When a thin (100)-oriented layer of MgPb (roughly 11 angstroms thick, using the ordered phase's crystallographic axes) is calculated with DFT-PBEsol, the lattice constant a is 3.430 Å, the lattice constant b is 5.386 Å, the mean distance to the nearest neighbour is 3.131 Å and the height between the outermost atoms is 8.184 Å.
We ran DFT-PBE on In3Ga2AlP6 (Cm) and found that its lattice constant a is 15.03 Å, its lattice constant b is 4.038 Å and its lattice constant c is 9.674 Å.
When P substituting for Sn in SnGe3 (P3m1) (25% P) is calculated with DFT-r2SCAN, the lattice constant a is 4.112 Å, the lattice constant c is 6.799 Å, the mean distance from the doped site to its 4 nearest neighbours is 2.449 Å and the change in volume per atom is -3.471 %.
When In substituting for Ti in TiRuO4 (Cmmm) (1 in 4) is calculated with DFT-PBE (remark: doubtful), the lattice constant a is 6.567 Å, the lattice constant b is 6.673 Å, the lattice constant c is 3.048 Å, the mean distance from the doped site to its 6 nearest neighbours is 2.158 Å and the change in volume per atom is 3.151 %.
We ran DFT-PBEsol on InGaZnO₄ (R3m) and found that its lattice constant a is 3.318 Å, its lattice constant c is 25.80 Å, its density is 6.360 g/cm³, its mean distance to the nearest neighbour is 1.985 Å and its mean distance from Ga to its 5 nearest neighbours is 1.935 Å. When InGaZnO4 (amorphous) is measured, the density is 5.9 g/cm³ (film, X-ray reflectivity).
We ran DFT-r2SCAN on the point defect Nb_Hf (site 2 of 2) in Hf₂Zr₃TaN₆ (P3m1) (25% Nb doping) and found that its lattice constant a is 3.109 Å, its lattice constant c is 16.53 Å, its mean distance from the doped site to its 6 nearest neighbours is 2.233 Å and its change in volume per atom is -0.654 %.
When CdHgZnTe₃ (P3m1) ((0001) biaxial strain ε∥ = -2.4%, ordered-cell indexing) is calculated with DFT-PBEsol, the lattice constant a is 4.386 Å and the lattice constant c is 11.23 Å.
When P substituting for Se in NbSSe (P-3m1) (1 in 8) is calculated with PBE+D3(BJ), the lattice constant a is 3.363 Å, the lattice constant c is 12.08 Å, the mean distance from the doped site to its 3 nearest neighbours is 2.471 Å and the change in volume per atom is -0.862 %.
When Fe4Co (I4/m) is calculated with DFT-PBEsol, the lattice constant a is 6.270 Å, the lattice constant c is 2.797 Å, the density is 8.527 g/cm³, the mean distance to the nearest neighbour is 2.421 Å and the shortest distance between two atoms is 2.421 Å.
When W2TiVO8 (Cmmm) is calculated with DFT-PBE (remark: doubtful), the lattice constant a is 6.676 Å, the lattice constant b is 6.866 Å, the lattice constant c is 5.704 Å, the density is 7.551 g/cm³, the mean distance to the nearest neighbour is 1.967 Å and the shortest distance between two atoms is 1.909 Å.
When OsZr (Pm-3m) is calculated with DFT-PBE, the lattice constant a is 3.276 Å. In experiments on OsZr (Pm-3m), a = 3.263 Å (diffraction).
We ran DFT-r2SCAN on the point defect Au_Pd in PdAs₂ (Pa3̄) (1 of 8 replaced) and found that its lattice constant a is 6.052 Å, its mean distance from the doped site to its 6 nearest neighbours is 2.583 Å and its change in volume per atom is 1.203 %.
We ran DFT-PBEsol on the point defect Si_Ga (site 2 of 2) in Ga₃AlP₄ (Pmm2) (1 of 12 replaced) and found that its lattice constant a is 3.832 Å, its lattice constant b is 7.668 Å, its lattice constant c is 5.444 Å, its mean distance from the doped site to its 4 nearest neighbours is 2.276 Å and its change in volume per atom is -0.888 %.
We ran DFT-PBE on SnO₂ (P4₂/nmc) and found that its lattice constant a is 3.593 Å and its lattice constant c is 5.533 Å.
We ran DFT-PBEsol on CoCdAs (P4/nmm) and found that its lattice constant a is 4.016 Å and its lattice constant c is 5.980 Å.
We ran DFT-PBEsol on BaSr₂O₃ (P3̄m1) and found that its lattice constant a is 3.715 Å, its lattice constant c is 9.144 Å, its density is 5.478 g/cm³, its mean distance to the nearest neighbour is 2.612 Å and its shortest distance between two atoms is 2.593 Å.
When the point defect N_O (site 4 of 4) in ZnSiO₃ (Imm2) (5.56% N doping) is calculated with DFT-r2SCAN, the lattice constant a is 2.753 Å, the lattice constant b is 10.85 Å, the lattice constant c is 5.871 Å, the mean distance from the doped site to its 3 nearest neighbours is 1.807 Å and the change in volume per atom is 0.713 %.
When Mg₃Zn₅O₈ (Pm) is calculated with DFT (LDA), the lattice constant a is 5.556 Å, the lattice constant b is 3.216 Å, the lattice constant c is 10.20 Å and the β of the conventional cell is 90.00 °.
We ran PBE+D3(BJ) on MoWSe₄ (P3̄m1) and found that its lattice constant a is 3.280 Å and its lattice constant c is 25.52 Å.
When Na₂Mn₂AsSb (P4mm) is calculated with DFT-PBEsol, the lattice constant a is 4.162 Å and the lattice constant c is 7.238 Å.
We ran DFT-PBEsol on MgCd₃Zn₂Te₆ (P3m1) and found that its lattice constant a is 4.470 Å and its lattice constant c is 22.17 Å.
When the point defect Al_Ge in WGeSi (I4mm) (1 of 9 replaced) is calculated with DFT-PBE, the lattice constant a is 3.282 Å, the lattice constant c is 8.100 Å, the mean distance from the doped site to its 10 nearest neighbours is 2.690 Å and the change in volume per atom is -0.103 %.
We ran DFT (LDA) on Si substituting for Ga in GaAl3O6 (R3) (1 in 4) and found that its lattice constant a is 4.793 Å, its lattice constant c is 13.00 Å, its mean distance from the doped site to its 6 nearest neighbours is 1.829 Å and its change in volume per atom is 0.430 %.
When TiHf2NbC4 (C2/m) is calculated with DFT-PBEsol, the lattice constant a is 10.54 Å, the lattice constant b is 3.177 Å, the lattice constant c is 5.497 Å, the density is 9.998 g/cm³, the mean distance to the nearest neighbour is 2.223 Å and the β of the conventional cell is 100.0 °.